Within DFT-HSE06, MgPb2SSe2 in Cmc21 (fixed MgHg2SSe2 cell) is found to have a computed band-gap energy of 0.58 eV.
Within AM05, AlP in P42/mnm is found to have a computed band-gap energy of 1.73 eV. Experiment gives AlP (zincblende, F-43m) a band gap of 2.45 eV (298 K, indirect).
scheelite-type scandium vanadate was studied in DFT-PBEsol (remark: without LO-TO splitting), where its highest Γ-point phonon frequency equals 822 cm⁻¹. In the lab, it shows a highest zone-centre phonon of 826.1 cm⁻¹ (powder, Raman).
LiTaSe3 in R3c was studied in DFT-HSE06, where its a-axis lattice constant equals 6.581 Å, its c equals 17.58 Å, its density equals 6.417 g/cm3, its mean NN distance equals 2.471 Å and its average distance d_avg from Ta to the 6 nearest atoms equals 2.580 Å.